{"formula": "Sr2OTe", "sg": "R-3m", "xc": "GGA-PBE", "energy of formation [eV/atom]": -1.98}
{"formula": "cubic MnTe", "sg": "Fm-3m, #225", "case": "ferromagnetic (001) planes stacked antiferromagnetically", "xc": "TPSS", "remark": "doubtful: it includes the strain energy of another functional's geometry", "energy relative to the ferromagnetic start [meV per Mn atom]": -29.30}
{"formula": "ZnSnN2", "sg": "P-6m2", "xc": "r²SCAN", "density of states at the Fermi level [states/eV per atom]": 0.274}
{"formula": "orthorhombic Sn2Cu3Ag3", "sg": "Pmm2, #25", "xc": "PET-OMat-S (machine-learned potential)", "energy of formation [eV/atom]": 0.05}
{"formula": "WC-type NbN", "sg": "P-6m2", "experiment": "volume 10.44 Å³/atom (diffraction)", "xc": "revTPSS", "volume [Å³/atom]": 11.0}
{"formula": "rock-salt BaO", "sg": "Fm-3m", "xc": "PET-OMat-S+D3(BJ) (machine-learned potential)", "volume [Å³/atom]": 21.6}
{"formula": "orthorhombic SnSrS3", "sg": "Pnma, #62", "case": "+4.5% uniaxial deformation along [100], cell otherwise fixed", "xc": "GGA-PBEsol", "mean distance to the nearest neighbour [Å]": 2.646, "shortest distance from Sn to its first shell of neighbours [Å]": 2.471, "longest distance from Sn to its first shell of neighbours [Å]": 2.637}
{"formula": "trigonal ZnGeN2", "sg": "P3m1, #156", "case": "cell parameters taken from ZnSiN2", "xc": "GGA-PBEsol", "shear modulus (Hill average) [GPa]": 82.09, "Young's modulus (Hill average) [GPa]": 221.7, "elastic constant C11 [GPa]": 361.4, "elastic constant C12 [GPa]": 193.7, "elastic constant C13 [GPa]": 160.2, "elastic constant C33 [GPa]": 477.1}
{"formula": "orthorhombic Al2CoTa", "sg": "Fmmm, #69", "case": "+1.6% uniaxial deformation along [010], cell otherwise fixed", "xc": "GGA-PBEsol", "density of states within about 0.4 eV of the Fermi level [states/eV per atom]": 0.926, "largest spin moment on one atom [μB]": 1.074, "energy relative to the unstrained cell [meV/atom]": 3.163, "uniaxial stress, positive in tension [GPa]": 4.347}
{"formula": "rhombohedral ordered PbS0.5Se0.5", "sg": "R3m, #160", "xc": "r²SCAN", "remark": "doubtful: it includes the strain energy of another functional's geometry", "energy of formation [eV/atom]": -0.48}
{"formula": "trigonal MoW2ZrN4", "sg": "P3m1, #156", "xc": "GGA-PBEsol", "density of states within about 0.2 eV of the Fermi level [states/eV per atom]": 0.359}
{"formula": "orthorhombic ordered Ta0.5Nb0.5P", "sg": "Pmm2, #25", "case": "-0.5% uniaxial strain parallel to [100]", "xc": "GGA-PBE", "density of states within about 0.2 eV of the Fermi level [states/eV per atom]": 0.175}
{"formula": "YInN2", "sg": "R-3m", "xc": "GGA-PBE", "volume [Å³/atom]": 13.8}
{"formula": "tetragonal ordered BaHf0.5Zr0.5O3", "sg": "P4/mmm, #123", "case": "-1.6% (110) biaxial strain", "xc": "GGA-PBEsol", "volume [Å³/atom]": 14.1}
{"formula": "tetragonal HfCaO2S", "sg": "P4/mmm, #123", "xc": "GGA-PBEsol", "bulk modulus [GPa]": 129}
{"formula": "monoclinic TiMg2SiO6", "sg": "Cm, #8", "xc": "GGA-PBE", "remark": "doubtful", "mean electron mass [m_e]": 2.55}
{"formula": "HAlO2", "sg": "Cmc21", "case": "-0.8% biaxial strain in the (010) plane", "xc": "HSE06@PBE", "computed band gap [eV]": 7.26}
{"formula": "WNbS4", "case": "nanosheet", "xc": "r²SCAN", "remark": "doubtful: it includes the strain energy of another functional's geometry", "energy of formation [eV/atom]": -1.06}
{"formula": "trigonal ordered In0.5Ga0.5P", "sg": "P3m1, #156", "case": "(0001) biaxial strain, ε∥ = +4.5%, ε⊥ = 0", "experiment": "unstrained In0.5Ga0.5P (alloy, F-43m): band gap 1.9 eV (295 K)", "xc": "HSE06@PBE", "computed band gap [eV]": 0.88}
{"formula": "Cs3AuTe", "sg": "P63/mmc", "case": "at 2 GPa", "xc": "GGA-PBEsol", "change in volume [%]": -19.09}
{"formula": "cubic Cr2MgSe4", "sg": "Fd-3m, #227", "xc": "PW91", "remark": "doubtful: it includes the strain energy of another functional's geometry", "energy of formation [eV/atom]": -0.82}
{"formula": "Fe2PtCo", "sg": "Pmmm", "xc": "PW91", "density of states within about 0.2 eV of the Fermi level [states/eV per atom]": 1.063, "mean Fermi velocity [10⁵ m/s]": 2.972, "spin polarisation near the Fermi level [%]": -53.80, "largest spin moment on one atom [μB]": 2.693}
{"formula": "orthorhombic TaGeSi", "sg": "Fdd2, #43", "case": "+0.5% uniaxial strain parallel to [100]", "xc": "PET-OMat-S (machine-learned potential)", "energy relative to the unstrained cell [meV/atom]": 0.270, "uniaxial stress, positive in tension [GPa]": 1.109}
{"formula": "tetragonal TaScO4", "sg": "I-4m2, #119", "xc": "GGA-PBEsol", "elastic constant C13 [GPa]": 123.8, "elastic constant C33 [GPa]": 189.0, "elastic constant C44 [GPa]": 32.49, "Poisson's ratio (Hill average)": 0.358, "longitudinal speed of sound in a polycrystal [km/s]": 6.408, "transverse speed of sound in a polycrystal [km/s]": 3.013}